First-principles data

r2SCAN+SOC predicts that Y4HfZrN6 in C2/m (-1.2% biaxial strain in the (001) plane) has an electronic DOS in a window of about ±0.4 eV centered on the Fermi energy of 0.183 states/eV per atom, a total energy per atom referenced to zero strain of 5.480 meV/atom and a mean in-plane stress σ_∥ (positive = tensile) of -5.512 GPa.
DFT-r2SCAN gives TlSe-type In0.5Ga0.5Te (at 2 GPa) (remark: doubtful) a lowest zone-centre optic mode frequency (negative when imaginary) of -49.69 1/cm.
SevenNet-0 (machine-learned potential) gives NbMoSi4 in P4/mmm a volume per atom of 14.3 Å^3/atom.
PET-OMAD-S (machine-learned potential) gives MgTaIr2 in P4/mmm (remark: without LO-TO splitting) a highest phonon wavenumber at q = 0 (without LO–TO splitting) of 310 1/cm.
DFT-PBEsol predicts that ReFeNi in P3m1 (remark: not the ground state) has a volume per atom of 12.1 Å^3/atom.
In the lab, unstrained Fe0.2Ni0.8 (alloy, Fm-3m) shows a saturation moment per atom of 1.06 μB (magnetization below 5 K). DFT-HSE06 gives FeNi4 in Immm (+3% biaxial strain in the (100) plane, other dimensions held) a magnetic moment of 1.32 μ_B/atom.
r2SCAN+rVV10 gives MgCdZnTe3 in R3m, no. 160 a directionally averaged hole effective mass (harmonic mean) of 0.307 m₀.
vdW-DF2 gives NaLi2VS2Se2 in Cmm2, no. 35 an E_form of -1.20 eV atom⁻¹.
optB88-vdW predicts that CaPdAlSi2 in I-4m2, no. 119 has an E_form of -0.62 eV atom⁻¹.
PBEsol+DMFT predicts that WC-type molybdenum mononitride in P-6m2, no. 187 has a largest long-lived d-shell local moment in the paramagnetic state of 0.074 μ_B, a maximum instantaneous local moment of a d shell of 1.698 μ_B and a ratio of the quasiparticle effective mass to the band mass of 1.113.
PET-MAD-S 1.6+D3(BJ) (machine-learned potential) predicts that ordered In0.5Ga0.5S0.75Se0.25 in P3m1, no. 156 has a volume per atom of 24.5 Å^3/atom.
MACE-MPA-0 (machine-learned potential) gives Nb5Ni in Cmmm, no. 65 (+2% (001) biaxial strain) (remark: without LO-TO splitting) a highest phonon wavenumber at q = 0 (without LO–TO splitting) of 204 1/cm.
DFT (LDA) predicts that InBPSb in Pmm2, no. 25 has an E_form of 0.04 eV atom⁻¹.
r2SCAN+SOC predicts that Ag3BiTe4 in I-42m, no. 121 has an electronic DOS in a window of about ±0.2 eV centered on the Fermi energy of 0.477 states/eV per atom.
DFT-HSE06 gives CaZn5Te6 in P-31m, no. 162 a volume per atom of 25.3 Å^3/atom.
DFT-r2SCAN predicts that V4Ni in Fmmm, no. 69 has an electronic DOS in a window of about ±0.4 eV centered on the Fermi energy of 1.246 states/eV per atom and a maximum zone-centre vibrational frequency of the computational cell of 304.6 1/cm.
rSCAN gives Hf3Pt2 in P-3m1 a volume per atom of 20.9 Å^3/atom.
rVV10 predicts that Sc2PN in P4/mmm, no. 123 has an electronic DOS in a window of about ±0.2 eV centered on the Fermi energy of 0.076 states/eV per atom.
SG4 predicts that In2AlP2As in I-4m2, no. 119 (at 3 GPa) has a computed E_gap of 1.13 eV.
DFT-r2SCAN gives BaYIn2 in P4/mmm, no. 123 a volume per atom of 32.0 Å^3/atom.
PBE0-1/3 predicts that BiSbO3 in Pna2_1, no. 33 (+3% strain along the [100] axis, no transverse cell relaxation) has a computed smallest direct gap of 4.631 eV.
PET-OMAD-S (machine-learned potential) predicts that Mo2WAl in P4/mmm, no. 123 (remark: without LO-TO splitting) has a highest phonon wavenumber at q = 0 (without LO–TO splitting) of 329 1/cm.
DFT-PBEsol predicts that Na4SrAs2 in R-3m, no. 166 has an elastic stiffness coefficient c13 of 13.99 GPa, an elastic stiffness coefficient c33 of 45.77 GPa, an elastic stiffness coefficient c44 of 15.84 GPa, a Hill-averaged Poisson ratio of 0.252, a longitudinal sound speed in the polycrystalline material of 4.080 km/s and a S-wave velocity of the polycrystalline material of 2.349 km/s.
DFT-HSE06 gives HfZrCuZn in P4mm, no. 99 (constrained to the HfZrPdZn lattice) an electronic DOS in a window of about ±0.2 eV centered on the Fermi energy of 0.812 states/eV per atom and an average band velocity magnitude at E_F of 2.785 10⁵ m/s.
DFT-r2SCAN predicts that K2YBiS4 in P2/m (remark: without LO-TO splitting) has a highest phonon wavenumber at q = 0 (without LO–TO splitting) of 267 1/cm.
DFT-HSE06 gives LaPtZn in P6_3/mmc, no. 194 (remark: doubtful) an electronic DOS in a window of about ±0.2 eV centered on the Fermi energy of 0.636 states/eV per atom.
DFT-r2SCAN gives CsNaMoCl6 in P312, no. 149 (-2.4% (0001) biaxial strain) a largest local magnetic moment (spin contribution) of 1.518 μ_B, a total energy per atom referenced to zero strain of 2.552 meV/atom and a mean in-plane stress σ_∥ (positive = tensile) of -0.514 GPa.
HISS+SOC predicts that ordered SnPbS1.5Se0.5 in Pmmm, no. 47 has a computed E_gap of 0.00 eV.
DFT-r2SCAN predicts that MgHf3O4 in Pm-3m has a volume per atom of 11.5 Å^3/atom.
DFT-r2SCAN predicts that Co5Si in Cmmm (remark: doubtful) has a lowest zone-centre optic mode frequency (negative when imaginary) of 182.4 1/cm.
DFT-PBEsol predicts that Ba2Se2S in Cmc2_1, no. 36 has a Hill-averaged shear modulus G_H of 18.13 GPa, a Young's modulus (Voigt–Reuss–Hill average) of 46.97 GPa, a maximum zone-centre vibrational frequency of the computational cell of 290.5 1/cm, a Ba2Se3–Ba2S3 mixing energy (Cmc21 endmembers as reference) of -19.56 meV/atom, a Hill-averaged Poisson ratio of 0.295 and a longitudinal sound speed in the polycrystalline material of 3.499 km/s.
DFT-PBEsol gives Al3PAs2 in P3m1 a S-wave velocity of the polycrystalline material of 3.552 km/s and a Debye temperature derived from elastic moduli of 419.6 K.